N dangling bond (backed by three Ga) near the interface of HfO2 on GaN(0001), HfO2/GaN interface 2, nitrogen-polar (000-1) orientation of the GaN, 1.3 Å into the GaN; HSE (remark: one site in one model; this method missed its lab check); isotropic N-14 hyperfine coupling of the atom with the most spin (charge state 0): 38.3 MHz
the gas-phase dissociation AlMe2 → AlMe + CH3; CCSD(T)//ωB97X-D3(BJ) (remark: not checked against measurements); bond dissociation energy at 0 K: 1.81 eV
polar orthorhombic (Pca21) HfO2 with Lu on 6.25% of the cation sites and Ta on 6.25% of the cation sites, stress-free, one quasi-random Hf28Lu2Ta2O64 cell; r2SCAN+rVV10; mean Born effective charge of Lu: 3.90 e; mean Born effective charge of Hf: 5.22 e; mean Born effective charge of Ta: 6.19 e; mean Born effective charge of O: -2.60 e
gaseous HfF3, name: hafnium trifluoride; ωB97M-V//ωB97X-D3(BJ); Hf 6s share of the extra electron's orbital in the relaxed anion: 59 %; Hf 5d share of the extra electron's orbital in the relaxed anion: 35 %; share of the extra electron's orbital in the relaxed anion that lies outside the free atoms' occupied shells: 5 %; root-mean-square radius of the extra electron's orbital in the relaxed anion: 2.1 Å
gaseous SnH3(NCO)⁻, doublet, anion of: trihydrido(isocyanato)tin; ωB97X-D3(BJ); Hirshfeld charge on the Sn atom: 0.10 e; least positive Hirshfeld charge on one H atom: -0.18 e; most positive Hirshfeld charge on one H atom: -0.14 e; Hirshfeld charge on the isocyanato ligand: -0.64 e; Hirshfeld spin population on the Sn atom: 0.62; lowest Hirshfeld spin population on one H atom: 0.02
a-Ta2O5 (4.7 OH/nm²), (cyclopentadienyl)trimethoxohafnium adsorbed, 1.27 nm² supercell, gas pressure 10 Pa; transition-state theory on rev-vdW-DF2//r2SCAN+rVV10 (remark: not checked against measurements; includes a rearrangement of the surface; one patch of a glass that a learned potential made; the slab has a lower form); log10 of the equilibrium fractional coverage by the intact molecule, ignoring reactions (250 °C): -4.3
Ge–Rh pair (neutral atoms, isolated), stationary Ge atom bombarded by Rh at the stated lab energy, classical treatment, repulsive wall only, lowest state found; scalar-relativistic r2SCAN (remark: not checked against measurements); nuclear stopping cross section (at 242 eV): 504 eV Å²; nuclear stopping cross section (at 725 eV): 978 eV Å²; nuclear stopping cross section (at 2417 eV): 1770 eV Å²; nuclear stopping cross section (at 7251 eV): 2850 eV Å²
Ir1 Si1 (Pnma), (100)-oriented surface, outer planes as cut: Si/Si/Ir2/Si at depths of 0.0/0.7/1.8/2.8 Å, axes: 5.6 × 3.3 × 6.3 Å; rev-vdW-DF2 (remark: not checked against measurements); work function: 5.0 eV; vs measured: Ir1 Si1 (Pnma): work function 5.08 eV (photoemission in UHV)
amorphous In-Ga-Zn-O (In:Ga:Zn = 2:2:1), O atom (bonded to 1 Ga and 2 Zn at 1.83 to 1.93 Å), undefected host, quenched structure no. 7; r2SCAN with semicore states (remark: such values missed their lab check; a learned potential made the glass); quadrupole coupling C_Q of ¹⁷O: 4.73 MHz
gas-phase negative ion formation via e⁻ + TiCl(OH)3 → Ti(OH)3⁻ + Cl; ωB97M-V//ωB97X-D3(BJ) (remark: not checked against measurements); thermochemical threshold energy at 0 K: 3.88 eV
gaseous MoCp(CO)2, name: dicarbonyl(cyclopentadienyl)molybdenum; r2SCAN-D4//ωB97X-D3(BJ) (remark: a ground state's spin is unsure); adiabatic ionization energy: 7.02 eV
layer of adsorbed NO on silicon-terminated TaSi2 (10-12), supercell area of 1.53 nm²; rev-vdW-DF2 (remark: not checked against measurements; the surface itself rearranges; at best metastable in rev-vdW-DF2); mean adsorption energy per adsorbate (negative if bound) (5.2 per nm²): -2.55 eV; mean adsorption energy per adsorbate (negative if bound) (6.5 per nm²): -2.49 eV; mean adsorption energy per adsorbate (negative if bound) (9.2 per nm²): -2.21 eV
amorphous InGaZnO4, In atom (bonded to 6 O; 3.92 Å from the defect) at an O vacancy (charge +2; the missing O was bonded to 1 In and 3 Zn; nearest metals Zn at 2.0 Å, In at 2.2 Å, Zn at 2.4 Å, Zn at 2.7 Å and Zn at 3.3 Å); r²SCAN (remark: such values missed their lab check, which had only other elements; a learned potential made the glass; includes a lasting rearrangement of the glass); quadrupole coupling C_Q of ¹¹⁵In: -123 MHz; field-gradient asymmetry η: 0.39
gaseous ZrCl4(AsH3), name: (arsine)tetrachlorozirconium; binary-encounter-Bethe (BEB) theory on Hartree-Fock orbitals with an ωB97M-V threshold (remark: not checked against measurements; Hartree-Fock's electronic state may differ from DFT's); peak total electron-impact ionization cross section: 20.2 Å²; electron energy at the peak of the ionization cross section: 70 eV
As1 In1, H_As center, q = +2, H relaxed into a vacancy–H_i-like complex, phonon–electron scattering omitted, n_def = 1 × 10^20 cm^-3; r2SCAN + T-matrix and Boltzmann transport (remark: this method missed its lab check on dopants that give free carriers; the defect's scattering is probably a little low; the host's gap nearly or wholly closes in this functional); mean phonon-defect scattering rate from the force-constant change alone (0.5 THz): 0.82 ns⁻¹; mean phonon-defect scattering rate from the force-constant change alone (1 THz): 51 ns⁻¹; mean phonon-defect scattering rate from the force-constant change alone (1.5 THz): 79 ns⁻¹; mean phonon-defect scattering rate from the force-constant change alone (2 THz): 86 ns⁻¹
MeOH adsorbed on hydroxylated bixbyite In2O3(111), with 3.4 bridging OH per nm², 0.56 intact molecules per nm²; r2SCAN+rVV10 (remark: not checked against measurements); adsorption energy (negative if bound): -1.21 eV
wurtzite-structure ZnO, (0001)-oriented film, +2% biaxial strain; DFT-LDA (remark: not checked against measurements); lattice constant a: 3.251 Å; lattice constant c: 5.043 Å
the gas-phase dissociation BMeBr⁻ → BBr⁻ + CH3; ωB97M-V//ωB97X-D3(BJ) (remark: not checked against measurements); dissociation energy at 0 K: 3.53 eV
gaseous LuMe, name: methyllutetium; binary-encounter-Bethe (BEB) theory on Hartree-Fock orbitals with an ωB97M-V threshold (remark: not checked against measurements; Hartree-Fock's electronic state may differ from DFT's); electron-impact ionization rate coefficient (Maxwellian electrons, kT = 2 eV): 1.7e-15 m³/s; electron-impact ionization rate coefficient (Maxwellian electrons, kT = 3 eV): 7.3e-15 m³/s; electron-impact ionization rate coefficient (Maxwellian electrons, kT = 5 eV): 2.7e-14 m³/s; electron-impact ionization rate coefficient (Maxwellian electrons, kT = 10 eV): 9e-14 m³/s
gaseous 2-dimethylaminoethanol (Hdmae), O atom (bonded to H and C), single molecule in vacuum; HSE06 ΔSCF on r2SCAN+rVV10 geometries; core-level O 1s binding energy (from the vacuum level, calibrated to one measured line): 538.11 eV; core-level O 1s binding-energy shift (relative to O bonded to 2 H in gaseous H2O): -1.79 eV
aqueous conversion of [Cu(C6H5O7)(OH)(H2O)]²⁻ (distorted square pyramidal, doublet, ligand bound by 1 alcohol OH and 2 carboxyl O, protonated at coordinated alcohol O) to [Cu(C6H5O7)(OH)(H2O)2]²⁻ (square pyramidal, doublet, ligand bound by 1 alcohol OH and 1 carboxyl O, protonated at coordinated alcohol O), balanced by liquid water; ligand, in any protonation state: citrate; LC-ωPBE-D3(BJ)/SMD//B3LYP-D4 with no outer waters (remark: not checked against measurements); standard Gibbs energy change at 25 °C: 20.6 kJ/mol
O adsorbed on free-standing single-layer h-BN; r2SCAN+rVV10 (remark: the carrier is lower when delocalised; the conduction band edge is a weakly bound state; such values missed their lab check); transition level below conduction band (+1/0): 7.01 eV
MeSO3H adsorbed on bare Co(0001), 1.19 intact molecules per nm²; r2SCAN+rVV10 (remark: at best metastable, as a reacted form is lower in r2SCAN+rVV10); deformation energy of the surface: 0.10 eV; deformation energy of the adsorbate: 0.13 eV; interaction energy of the deformed adsorbate and surface: -1.08 eV; nonlocal dispersion term of the adsorption energy: -0.34 eV
gas-phase dissociative ionization e⁻ + TiCp2Cl2 → TiCpCl2⁺ + Cp + 2 e⁻; r2SCAN-D4//ωB97X-D3(BJ) (remark: not checked against measurements); thermochemical threshold energy at 0 K: 9.88 eV
gas-phase ion-pair formation e⁻ + InMe → In⁺ + CH3⁻ + e⁻; B2GP-PLYP-D3(BJ)//ωB97X-D3(BJ) (remark: not checked against measurements); thermochemical threshold energy at 0 K: 7.95 eV
bare Pt(111) slab, reaction Mo(MeCp)(CO)2(NO) → C8H6MoNO3* + H* (by C-H scission; Mo(MeCp)(CO)2(NO) = dicarbonyl(methylcyclopentadienyl)(nitrosyl)molybdenum), surface cell area 1.07 nm²; r2SCAN+rVV10 (remark: not checked against measurements; its electronic state is in doubt); reaction energy (from the separated reactants to the adsorbed products): -3.11 eV
(2×2) phase of fcc-site O on Ir(111) at 1/4 ML coverage, C atom (in C5H4N; bonded to H, N and C) of reacted pyridine (split into C5H4N (on Ir and O) and H (on Ir)), adsorbed at an areal density of 0.98/nm²; PBEsol ΔSCF on r2SCAN+rVV10 geometries (remark: its lab check passed, but had no case like this; other products may be lower); core-level C 1s binding energy (from the Fermi level, calibrated to one measured line): 284.67 eV
hydroxylated MgO(111) with 13.1 bridging OH per nm², reaction OH* + EtSH → SEt* + H2O (surface group's replacement), 0.91 nm² supercell; ωB97M-V//r2SCAN+rVV10 (remark: not checked against measurements; the product isn't quite the equation's); reaction energy (from the separated reactants to the separated products): 0.75 eV
Cl-passivated Ge(111), reaction SiH4(g) + Cl* → H* + SiH3Cl(g) (exchange with a surface group; the two bonds swap partners) at a surface Ge atom, 1.25 nm² supercell; transition-state theory on HSE06-D3(BJ)//r2SCAN+rVV10 (remark: not checked against measurements); log10 of the rate of crossing the barrier in s⁻¹ (from the gas at 1 Torr, per free site, 300 °C): -11.4; log10 of the rate of crossing the barrier in s⁻¹ (from the gas at 1 Torr, per free site, 400 °C): -9.3; log10 of the rate of crossing the barrier in s⁻¹ (from the gas at 1 Torr, per free site, 500 °C): -7.7; log10 of the rate constant of crossing the barrier in s⁻¹ (from the adsorbed state, 300 °C): -4.5
step from cyclo[C(CH(CH2)2)CCHC(CH3)(O)CCH]* and O* (initial state) to cyclo[C(CH(CH)(CH2))CCHC(CH3)(O)CCH]* and OH* (final state) on the Ru(10-15) facet; RPBE//rev-vdW-DF2 (remark: not checked against measurements); reaction energy (each species adsorbed separately): -0.05 eV
clean AlN(11-20), reaction NH3(g) → NH2* + H* (dissociative adsorption; NH2 goes to the Al atom and H to the N atom) at two bonded surface atoms (bare Al and bare N), 1.07 nm² cell; transition-state theory on RPBE//r2SCAN+rVV10 (remark: r2SCAN+rVV10 missed its lab check on barriers); log10 of the rate of crossing the barrier in s⁻¹ (from the gas at 1 Torr, per free site, 1100 °C): 3.1; log10 of the rate of crossing the barrier in s⁻¹ (from the gas at 1 Torr, per free site, 1350 °C): 3.1; log10 of the rate of crossing the barrier in s⁻¹ (from the gas at 1 Torr, per free site, 1600 °C): 3.2; log10 of the rate constant of crossing the barrier in s⁻¹ (from the adsorbed state, 1100 °C): 9.4; log10 of the rate constant of crossing the barrier in s⁻¹ (from the adsorbed state, 1350 °C): 10.1; log10 of the rate constant of crossing the barrier in s⁻¹ (from the adsorbed state, 1600 °C): 10.5
gaseous SrCl2, name: strontium dichloride; r2SCAN-D4//ωB97X-D3(BJ) (remark: not checked against measurements); vertical ionization energy: 9.67 eV; adiabatic ionization energy: 9.02 eV; vertical electron affinity: 0.96 eV; adiabatic electron affinity: 1.11 eV; anion vertical detachment energy: 1.22 eV